Calculated properties

Formula	Symmetry	System	Functional	Formation energy [eV per atom]	measured
Co$_2$CsKO$_4$	P4mm	-	r2SCAN+U	-1.38	-
AlB$_6$V$_2$	C2/m	-	GGA-PBE	-0.48	-
In$_2$S$_3$	Pmmn	-	GGA-PBE	-0.51	In2S3 (I41/amd): formation enthalpy -360 kJ/mol, or -0.74 eV/atom (298 K, thermochemical tables)
Al$_4$Ga$_2$O$_9$	P$\bar{3}$c1	-	r²SCAN	-2.89	-
Si2B2ON4	C2	-	r²SCAN	-1.56	-
Cl$_3$INa$_2$	R$\bar{3}$m	-	r²SCAN	-1.44	-
Co$_3$Cu$_2$La	P6/mmm	-	r²SCAN	-0.04	-
AgIO$_3$	I4/m	-	r²SCAN	-0.23	AgIO3 (Pca21): formation enthalpy -41.7 kcal/mol (298 K)
B$_2$CLaRh$_2$	I4/mmm	-	r²SCAN	-0.67	-
CdSbO2F	P4/nmm	-	r²SCAN	-1.69	-
CuVSe2	I-42d	-	r2SCAN+rVV10	-0.56	-
B$_4$C$_3$	P6$_3$/m	-	r²SCAN	0.08	-
F$_2$OZr	C2/m	-	GGA-PBE	-3.61	-
Li9Sm3Zn4	P4/mmm	-	r²SCAN	-0.14	-
Na$_8$Pb$_3$Pd$_9$	R$\bar{3}$m	-	GGA-PBE	-0.15	-
BaCl$_4$STl$_4$	I4/m	-	r²SCAN	-1.45	-
Cl$_6$NiPt	R3	-	r2SCAN+rVV10	-0.88	-
Y3ScO6	P21/m	-	r²SCAN	-3.80	-
Ni$_4$PbSc	F$\bar{4}$3m	-	r²SCAN	-0.24	-
BiSn4AsTe4	R-3m	-	r2SCAN+rVV10	-0.21	-
CoKS$_2$	C2/c	-	r²SCAN	-0.81	-
B$_2$BeN$_2$O	Cmc2$_1$	-	r²SCAN	-1.72	-
ScPtGe	P-6m2	-	r²SCAN	-1.10	-
Co$_5$F$_{14}$	P$\bar{1}$	-	r2SCAN+U	-2.15	-
Li$_2$Sn$_5$	P4/mbm	-	r²SCAN	-0.15	-
HfPt	Pnma	-	r²SCAN	-1.20	HfPt (phase not stated): formation enthalpy -226.7 kJ/mol (crystal structure not reported)
CuP$_2$RuY	P4/nmm	non-spin-polarized	r²SCAN	-0.93	-
B$_2$FeHfO$_6$	R$\bar{3}$	-	GGA-PBE	-2.38	-
IrPb$_3$Rb	P6$_3$/mmc	-	r2SCAN+rVV10	-0.05	-
ClI$_2$O$_6$Y	R$\bar{3}$m	-	r2SCANh	-1.22	-
BaFeO2(OH)	Ima2	-	r2SCAN+rVV10	-2.02	-
CuNi$_3$O$_4$	C2/m	-	r²SCAN	-1.05	-